First-principles data

Within LDA+SOC, triclinic InBr<sub>2</sub>I (No. 2) (at 2 GPa) is found to have a computed minimum direct band gap of 1.624 eV.

Within RS-DDH, tetragonal RbNaMgSe<sub>2</sub> (No. 119) (on the lattice of RbNaCdSe2) is found to have a computed minimum direct band gap of 3.639 eV.

Within HSE, monoclinic Ba<sub>2</sub>CaPbSe<sub>4</sub> (No. 10) (on the lattice of Ba2CaPbTe4) is found to have a computed minimum direct band gap of 2.836 eV.

Within DD-RSH-CAM, Mg2HgZn5Se8 (P3m1) (+3% uniaxial strain along [11-20]) is found to have a computed minimum direct band gap of 1.951 eV.

rock-salt CdS (Fm-3m) was studied in v2-sregTM, where its computed minimum direct band gap equals 2.094 eV. When CdS (hexagonal, P63mc) is measured, the band gap is 2.42 eV.

Within GGA-PBEsol, tetragonal CsPb<sub>2</sub>F<sub>5</sub> (No. 139) (+1.6% uniaxial strain along [100]) is found to have a computed minimum direct band gap of 3.578 eV.

rhombohedral ordered Mg<sub>0.5</sub>Cd<sub>0.5</sub>Se<sub>0.5</sub>Te<sub>0.5</sub> (No. 160) (at 4 GPa) was studied in MS0, where its computed minimum direct band gap equals 1.672 eV.

trigonal RaPbTeO<sub>6</sub> (No. 149) was studied in HSE, where its computed minimum direct band gap equals 3.235 eV.

rhombohedral AuIrS<sub>2</sub> (No. 166) (-2% uniaxial strain along [0001]) was studied in r²SCAN, where its computed minimum direct band gap equals 1.761 eV.

Within PBE0, Mg4Si3GeN8 (P1) is found to have a computed minimum direct band gap of 6.242 eV.

Within B1WC, rhombohedral ordered AlP<sub>0.4</sub>As<sub>0.4</sub>Sb<sub>0.2</sub> (No. 160) is found to have a computed minimum direct band gap of 1.549 eV.

Within r²SCAN, tetragonal Cs<sub>2</sub>HgSe<sub>2</sub> (No. 139) is found to have a computed minimum direct band gap of 2.133 eV. As measured, Cs2HgSe2 (Pbam) has a band gap of 2.9 eV (powder, diffuse reflectance).

BaTa2O6 (P4/mmm) was studied in GGA-PBEsol, where its computed minimum direct band gap equals 2.548 eV. As measured, BaTa2O6 (tetragonal, P4/mbm) has a band gap of 3.8 eV.

Within r²SCAN, monoclinic TeI<sub>3</sub> (No. 8) (on the lattice of TeBr3) is found to have a computed minimum direct band gap of 1.297 eV.

Within rVV10, tetragonal titanium nitride iodide (TiNI) (No. 129) is found to have a computed minimum direct band gap of 0.436 eV.

Zn4CdS5 (I-4m2) was studied in HSE, where its computed minimum direct band gap equals 2.953 eV and its directionally averaged hole effective mass (harmonic mean) equals 0.435 m_e. Experimentally, Zn4CdS5 (alloy, F-43m) has a band gap of 3.25 eV (film, 190 nm, optical absorption).

rhombohedral AlBN<sub>2</sub> (No. 160) was studied in DD-RSH-CAM, where its computed minimum direct band gap equals 6.109 eV.

Within SCAN0, hexagonal gallium phosphide is found to have a computed minimum direct band gap of 3.061 eV. As measured, GaP (P63mc) has a band gap of 2.19 eV (nanostructure, film, 10 K, photoluminescence excitation).

trigonal ordered Ga<sub>0.5</sub>Al<sub>0.5</sub>N (No. 156) was studied in HSE, where its computed minimum direct band gap equals 4.225 eV.

Within r²SCANh, monoclinic CuNbO<sub>3</sub> (No. 12) (+1% biaxial strain in the (001) plane) is found to have a computed minimum direct band gap of 1.992 eV, a total energy per atom referenced to zero strain of 0.964 meV per atom and an average in-plane normal stress (+ tensile, − compressive) of 1.112 GPa. In the lab, unstrained CuNbO3 (C2/m) shows a smallest direct gap of 2.09 eV (powder, diffuse reflectance).

Within HSE, Sn2S3Se (Pm) is found to have a computed minimum direct band gap of 1.919 eV.

Within HSE, rhombohedral ordered MgIn<sub>1.5</sub>Al<sub>0.5</sub>O<sub>4</sub> (No. 166) is found to have a computed minimum direct band gap of 3.785 eV.

trigonal Au<sub>2</sub>TiF<sub>6</sub> (No. 162) was studied in HSE (remark: doubtful: it relaxed to a cell whose proportions differ from the given one's by over 8%), where its computed minimum direct band gap equals 2.592 eV.

Within B1WC, YIn2Ga2N5 (Imm2) (on the lattice of ScIn2Ga2N5) is found to have a computed minimum direct band gap of 1.856 eV.